First-principles data

| Formula | Space group | Case | Method | Remark | Net magnetic moment [μB per atom] | measured |
|---|---|---|---|---|---|---|
| rhombohedral AgNi7 | R-3m | - | r2SCAN meta-GGA | - | 0.6 | - |
| tetragonal VMoO5 | P4/n | - | SCAN | - | 0.1 | - |
| monoclinic Co2Pt2Cu3 | C2/m | +1.5% (001) biaxial strain | r2SCAN meta-GGA | - | 0.6 | - |
| tetragonal Co4PtSi5 | P4/m | - | HSE06 hybrid DFT | - | 0.3 | - |
| cubic MnCo2Pb | Fm-3m | +1.5% axial strain in the [001] direction | r2SCAN meta-GGA | - | 1.4 | - |
| tetragonal TiNiCo2 | P4/mmm | - | WC | - | 0.4 | - |
| Mn2CoGe | F-43m | at 16 GPa | HSE06 hybrid DFT | doubtful: the run may have ended in a false, metastable or unconverged electronic or spin state | 2.2 | Mn2CoGe (F-43m) at ambient pressure: saturation moment per atom = 0.7475 μB (polycrystal, 5 K, SQUID) |
| Y2V2O7 | Fd-3m | at 1.5 GPa | HSE06 hybrid DFT | - | 0.2 | - |
| cubic RhCo3C | Pm-3m | lattice fixed to that of RhCo3N | SCAN+rVV10 | - | 1.3 | - |
| orthorhombic CsKMoOF5 | Imm2 | -2% (010) biaxial strain | HSE06 hybrid DFT | - | 0.1 | - |
| TiCoGe | P-62m | at 10 GPa | PBEsol+SOC | doubtful: the result may owe much to the strain of another method's geometry | 0.1 | - |
| trigonal V2SnO6 | P-31m | ferromagnetically ordered | PBEsol+SOC | - | 0.2 | - |
| Cs2NaVClF5 | I4mm | spins ferromagnetic | HSEsol | - | 0.2 | - |
| tetragonal Ti4CrCN4 | I4mm | - | MS0 | - | 0.2 | - |
| hexagonal Mn3ZnC2 | P63/mmc | ferromagnetically ordered | DFT (PBEsol) | - | 0.9 | - |
| BaFeS2O8 | P-3m1 | - | r2SCAN0 | - | 0.3 | - |
| hexagonal FeCo3Ni3 | P63/m | -2.4% (0001) biaxial strain | rVV10 | - | 1.3 | - |
| cubic ErP | Fm-3m | +3.6% biaxial (110) strain at constant perpendicular cell length | WC | not the ground state; doubtful: the run may have ended in a false, metastable or unconverged electronic or spin state | 1.4 | - |
| C14 PuOs2 | - | - | DFT-LDA | - | 1.4 | - |
| PdPtMnTe6 | P312 | - | MS-B86bl | - | 0.3 | - |
| tetragonal RuCo3Pt2Ni2 | P-4m2 | at p = 4 GPa | WC | - | 0.8 | - |
| monoclinic Mn3IrRhSe8 | Cm | at p = 1 GPa | vdW-DF | not the ground state | 0.8 | - |
| AuCu3-type UAl3 | - | - | TM | not the ground state | 0.6 | - |
| Ag2CoGeSe4 | Pmn21 | - | DFT (PBEsol) | not the ground state | 0.3 | - |